DFT results

We ran SevenNet-0 (machine-learned potential) on Mg₄Se₃Te in Cm and found that its volume per atom is 29 A^3/atom.
When Al₆As₅P in P3m1 is calculated with PET-OMAD-S (machine-learned potential), the bulk modulus K is 70 GPa.
When Zn3InGaO6 in R3m is calculated with SCAN, the hole effective mass (harmonic mean over directions) is 0.808 m_e.
We ran r2SCAN meta-GGA on LiMg₂Pt in Fm3̄m and found that its volume per atom is 16 A^3/atom.
When wurtzite FH₄N (applied [11̄00]–[0001] shear of +4.5%) is calculated with vdW-DF-cx, the strain energy Es is 0.296 meV per atom and the shear stress component is 0.209 GPa.
When Ag₃Au₂CuSn₂ in Pm is calculated with DFT (PBEsol), the formation enthalpy is -0.1 eV atom⁻¹.
We ran DFT-LDA on WSTe in P-6m2 (at 1.5 GPa) and found that its volume per atom is 20 A^3/atom.
We ran PBE0@PBE on alpha-Cs3Sb2Cl9 in P321 (-2.25% biaxial strain in the (11-20) plane) and found that its calculated minimum vertical band gap is 3.823 eV. When unstrained Cs3Sb2Cl9 (orthorhombic beta phase, Pnma) is measured, the optical gap is 2.86 eV (UV-vis absorption).